Simulation summary

* PbZnTe2 (P3m1): GLLB-SC CBM effective mass 0.33 m_0
* SnHfS4, 2D form: optB88-vdW (remark: doubtful: the gap is so narrow that the bands may be inverted) CBM effective mass 0.33 m_0
* TaSe2 (P63/mmc): PBE+D3(BJ) lowest zone-center optical phonon frequency (negative if imaginary) 18.87 cm⁻¹
* Ti2NbTa2C5 (Imm2): PET-OMAD-S (machine-learned potential) shear modulus (VRH average) 159.4 GPa, E_Hill 399.3 GPa, Poisson's ratio (Hill) 0.253, longitudinal sound velocity v_l (polycrystalline) 7.082 km/s, speed of sound (shear waves, polycrystal) 4.074 km/s, Debye temperature from elastic constants 614.0 K
* cubic BaTiO3 (Pm-3m): PBEsol enthalpy of formation -3.2 eV per atom; vs measured: BaTiO3 (P4mm): formation enthalpy -1660 kJ/mol (298 K, Barin's thermochemical tables)
* AuCr2GaO4 (C2/m): MACE-MPA-0 (machine-learned potential) (remark: not the ground state; without LO-TO splitting) highest phonon wavenumber at q = 0 (without LO–TO splitting) 519 cm⁻¹
* WAl4 (I4/m), +2.4% (100) biaxial strain, out-of-plane dimension fixed: PBE average DOS within approximately ±0.2 eV of the Fermi level 0.496 states/eV per atom, energy difference ΔE with respect to the unstrained lattice 13.35 meV per atom, mean in-plane stress (negative in compression) 5.644 GPa
* Na3NbS4 (I-43m): r2SCAN calculated density 2.660 g/cm3, average nearest-neighbour interatomic distance 2.524 Å, a 7.128 Å, Nb-site bond length averaged over the 4 nearest neighbours 2.286 Å
* Ta2NbAl9 (C2/m): MACE-MPA-0 (machine-learned potential) shear modulus (VRH average) 116.6 GPa, E_Hill 281.8 GPa, Poisson's ratio (Hill) 0.209, longitudinal sound velocity v_l (polycrystalline) 7.087 km/s, speed of sound (shear waves, polycrystal) 4.300 km/s, Debye temperature from elastic constants 569.7 K
* Ti3Zn (Pmm2), ε_biax = -0.75% in the (001) plane: LDA (VWN) average DOS within approximately ±0.2 eV of the Fermi level 1.072 states/eV per atom, mean Fermi speed 1.562 10⁵ m/s
* YSc2InN4 (I-4m2), [001] axis strained uniaxially by -1%: PBEsol (remark: without LO-TO splitting) highest phonon wavenumber at q = 0 (without LO–TO splitting) 534 cm⁻¹
* MnPdNi6 (P4/mmm): PBEsol calculated density 9.560 g/cm3, average nearest-neighbour interatomic distance 2.478 Å, a 3.546 Å, c-axis length 7.093 Å, Pd-site bond length averaged over the 12 nearest neighbours 2.534 Å
* TiCrO4 (Pmn21): PBEsol magnetic moment per atom 0.3 μB/atom
* CSi11 (Cm): PBE V/N 18 Å³/atom
* ZrSnTe4 (P-3m1), ε_biax = +1% in the (0001) plane: r²SCAN+rVV10 computed electronic band gap 0.0 eV
* OsSnO (Pmn21): HSE06@PBE (remark: doubtful: the step to a band edge, which was taken from another method's bands, may not hold here) computed electronic band gap 1.3 eV
* CuCdS2 (P-4m2): MACE-MPA-0 (machine-learned potential) V/N 22 Å³/atom
* Cu (P4132): LDA average DOS within approximately ±0.4 eV of the Fermi level 0.326 states/eV per atom
* HfSn2GeO8 (Cmm2), [100] axis strained uniaxially by -3%: r2SCAN harmonic mean of the directional hole effective masses 1.584 m_0
* Fe3GaO6 (R3), ε_biax = +1% in the (0001) plane: LDA largest local spin magnetic moment μ_spin 3.655 Bohr magnetons
* PdSe2 (Pa-3): PBEsol V/N 19 Å³/atom; vs measured: PdSe2 (Pbca): volume 21.20 Å³/atom (diffraction)
* Cs2CuScCl6 (P-3m1): LDA (remark: doubtful: it includes the strain energy of another functional's geometry) enthalpy of formation -2.0 eV per atom
* GaB3N3P (Pmm2), at a pressure of 8 GPa: GLLB-SC computed electronic band gap 2.5 eV
* ordered Ta0.5Nb0.5Re (P2/m): PBE a 2.783 Å, b 4.486 Å, c-axis length 5.302 Å, calculated density 16.44 g/cm3, average nearest-neighbour interatomic distance 2.752 Å, conventional unit cell angle β 99.50 degrees